- (001)-oriented tetragonal La1 Mn1 Si1 surface in P4/nmm, tetragonal: r²SCAN workfunction 2.4 eV; vs experiment: La1 Mn1 Si1 (P4/nmm): work function 3.2 eV
- (031)-oriented triclinic C16 Nb8 Pb1 Ta7 surface in P-1, triclinic: r²SCAN workfunction 3.5 eV
- (101)-oriented orthorhombic In1 Nb12 Sn3 surface in Pmmm, orthorhombic: PBEsol workfunction 4.2 eV
- (110)-oriented tetragonal Cu2 Nb3 surface in I4/mmm, tetragonal: r²SCAN workfunction 4.6 eV